Calculated properties

r2SCAN+rVV10 gives zircon-type LuVO₄ (I4₁/amd, No. 141) a V/N of 12.6 Å^3/atom. As measured, it has a volume of 12.80 Å³/atom (298 K, diffraction).

TM predicts that cubic Mg₃Al (Fm3̄m, No. 225) has a V/N of 20.0 Å^3/atom.